Calculations on S at the Br position in tetragonal PdCs2I2Br4 [I4/mmm] (1 out of 16) with r2SCAN yield a lattice parameter a of 8.559 angstrom, a lattice constant c of 9.008 angstrom, an average distance from the dopant site to its nearest neighbor of 2.254 angstrom and a relative variation of the volume per atom of -0.556 %.

Calculations on hexagonal titanium digermanide (TiGe2) [P6222] with r2SCAN yield an E_f of -0.4 eV/atom.

With PBEsol, we obtain for the (10-10) surface of Mg6La2Ge3 [P-62m] (14.2 Å film) a mean density of states in a window of roughly ±0.2 eV centred on EF of 0.419 states/eV per atom.

Calculations on the (110) surface of CsCl-type NpAs [Pm-3m] (14.6 Å film) with MS-PBEl yield a net spin moment of 2.0 μ_B/atom.

With GW (G₀W₀@r2SCAN), we obtain for the (11-20) face of rhombohedral lithium azide (LiN3) [R-3m] (film thickness 9.7 Å) (remark: doubtful) a calculated minimum direct band gap of 7.714 eV.

Calculations on tetragonal ordered Hg0.5Mg0.25Zn0.25Se [I-4] with PET-OMat-S (machine-learned potential) yield a vt (polycrystal) of 1.700 km/s and a Debye characteristic temperature from elastic data of 187.2 K.

As measured, BiFeO3 (R3c) has an ordered moment of 4.11 μB (rhombohedrally distorted perovskite, single crystal, for Fe). Calculations on rhombohedral bismuth ferrite [R3c] with HSE06 yield a calculated largest energy gap near the Fermi level of 3.518 eV, a calculated electronic gap between occupied and empty levels of 3.518 eV and a largest local spin magnetic moment μ_spin of 4.065 μ_B.

With vdW-DF, we obtain for rhombohedral ordered Zr0.8Ti0.2N [R-3m] a mean density of states in a window of roughly ±0.4 eV centred on EF of 0.362 states/eV per atom.

With HSE06, we obtain for Mg2Cd4ZnSe7 [R3m] a calculated largest energy gap near the Fermi level of 1.884 eV and a calculated electronic gap between occupied and empty levels of 1.884 eV.

Calculations on Si at the N position in monoclinic Al2InNAs2 [Cm] (1 out of 6) with r2SCAN+rVV10 yield a mean density of states in a window of roughly ±0.4 eV centred on EF of 0.139 states/eV per atom.

With r2SCAN, we obtain for tetragonal Al3Fe5B2 [P4/mbm] (remark: doubtful) an E_f of -0.1 eV/atom.

Calculations on a neutral Cr monovacancy in orthorhombic CrNb5 [Cmmm] (24-atom simulation cell) with HSE06 yield a mean density of states in a window of roughly ±0.4 eV centred on EF of 0.970 states/eV per atom.